## Ge, 2D sheet
DFT-PBEsol results
electronic density of states near the Fermi level (within about 0.2 eV): 0.120 states/eV per atom

## monoclinic Ag2CO3
DFT-r2SCAN results
electron effective mass: 0.72 m₀

## ZrTe2, sheet, +0.5% uniaxial strain along a shortest lattice vector
DFT-PBE results
remark: without LO-TO splitting
highest phonon wavenumber at q = 0 (without LO–TO splitting): 209 cm-1

## Y2O3 (Pccn)
SevenNet-l3i5 (machine-learned potential) results
V/N: 15.1 Å3/atom
observed: Y2O3 (Ia-3): volume 14.81 Å³/atom (diffraction)

## CaRuO2Se (P4/mmm), at a pressure of 10 GPa
DFT (LDA) results
V/N: 14.2 Å3/atom

## PbAl2SnO6 (I-42m), at a pressure of 10 GPa
DFT-PBE results
computed band gap Eg: 0.22 eV

## hexagonal CrTe, +2% isotropic strain within the (0001) plane
DFT-PBEsol results
remark: not the ground state
electronic density of states near the Fermi level (within about 0.2 eV): 1.181 states/eV per atom
⟨vF⟩: 3.112 10⁵ m/s
largest local magnetic moment (spin contribution): 3.671 μB
observed: unstrained CrTe (NiAs type, P63/mmc): ordered moment 2.45 μB (for Cr)

## ordered ZrS0.5Se1.5 (P-3m1), P-3m1 ordering, 25% unlike pairs
vdW-DF-cx results
computed band gap Eg: 0.22 eV

## Ga2SbCl (R-3m)
DFT-PBEsol results
electronic density of states near the Fermi level (within about 0.2 eV): 0.466 states/eV per atom
⟨vF⟩: 5.566 10⁵ m/s

## SSi3O8 (C2)
MACE-MPA-0 (machine-learned potential) results
V/N: 14.4 Å3/atom

## AlN (Fm-3m)
DFT-PBEsol results
mass per unit volume: 4.083 g cm⁻³
average nearest-neighbor distance: 2.027 Å
cell parameter a: 4.055 Å
shortest interatomic distance involving Al: 2.027 Å
observed: a = 4.045 Å (rock-salt (B1), X-ray powder diffraction); AlN (point group 6mm, P63mc): density 3.26 g/cm³

## HfZrO4 (P21)
DFT-PBEsol results
average nearest-neighbor distance at the 7-coordinate Zr site: 2.154 Å

## Co2GaSn (P4/mmm), at a pressure of 3 GPa
DFT-PBE results
cell parameter a: 3.014 Å
unit-cell parameter c: 5.999 Å
mass per unit volume: 9.336 g cm⁻³
average nearest-neighbor distance: 2.576 Å
shortest Sn–neighbor distance in the first coordination shell: 2.669 Å
d_max from Sn to its first coordination shell: 3.014 Å

## CuSbI4 (P2/m)
DFT (LDA) results
average nearest-neighbor distance at the 3-coordinate I site: 2.889 Å

## TiSiC2 (P3m1), P3m1 ordering, 38% unlike pairs
DFT-PBE results
electron effective mass: 0.89 m₀

## Hf3Nb2C5 (R-3m), +2.4% biaxial strain in the (0001) plane
DFT (LDA) results
out-of-plane strain normal to (0001): -1.437 %